Computed values

r2SCAN+U predicts that Hf1 Li4 O6 V1 [C2] has a V/N of 9.3 A^3/atom.
DFT (r2SCAN) gives Ti2Ir3In [P4/mmm] a V/N of 15.6 A^3/atom.
r2SCAN+U predicts that Ca1 Fe4 O12 Sr3 [P4/mmm] has a V/N of 11.3 A^3/atom.
DFT (r2SCAN) predicts that S2 Sc9 [Cmc2_1] has a V/N of 21.2 A^3/atom.
DFT (r2SCAN) gives Ga4 Ta2 Y1 [I4/mmm] a V/N of 17.8 A^3/atom.
DFT (r2SCAN) gives Na3Li2RuO6 [C2/m] a V/N of 10.2 A^3/atom.
r2SCAN+rVV10 gives Ag1 Cl6 Rb3 Tl2 [C2/m] a V/N of 31.1 A^3/atom.
DFT (r2SCAN) gives Ga4 Sc1 Zn1 [Immm] a V/N of 16.9 A^3/atom.
DFT (r2SCAN) gives La2PdGa12 [P4/nbm] a V/N of 19.6 A^3/atom. As measured, La2PdGa12 (P4/nbm) has a volume of 19.34 Å³/atom (diffraction).
DFT (r2SCAN) predicts that C1 Cu1 O5 Rb5 [Pmm2] has a V/N of 23.6 A^3/atom.
DFT (r2SCAN) gives Ag1 Al4 Ba2 Ge3 [P-4m2] a V/N of 22.9 A^3/atom.
r2SCAN+rVV10 gives Br1 N3 Rb2 [P4/mbm] a V/N of 23.2 A^3/atom.